When SnSe₂ (stannic selenide) (I-42d) (at the lattice parameters of SnS₂) is calculated with GGA-PBE, the calculated band gap is 1.17 eV. Experimentally, unstrained SnSe2 (P-3m1) has a band gap of 1.23 eV (piezoreflectance and absorption).

We ran GGA-PBEsol on CuCl (Fm-3m) and found that its calculated band gap is 0.40 eV. Experimentally, CuCl (F-43m) has an optical gap of 3.2 eV (Z3 exciton absorption).

When YGa3 (Pm-3m) (on the lattice of YAl3) is calculated with LDA, the calculated band gap is 0.00 eV.

We ran LDA on MoPtNiAl3 (Amm2) (-2.4% uniaxial strain along [100]) and found that its calculated band gap is 0.00 eV.

When ordered Sn₀.₂₅Ge₀.₇₅ (P3m1) (+1% [0001] uniaxial strain, lateral dimensions fixed) is calculated with LDA, the calculated band gap is 0.00 eV.

We ran HSE06@PBE on NaHTeO₄ (P2₁/c) and found that its calculated band gap is 4.25 eV.

We ran PW91 on Zr₄ZnGeC₂ (P-6m2) and found that its calculated band gap is 0.00 eV.

We ran HSEsol on ordered Sn₀.₅Ge₀.₅O₂ (Cmmm) (under uniaxial strain of +1.5% in the [001] direction) and found that its calculated band gap is 2.63 eV.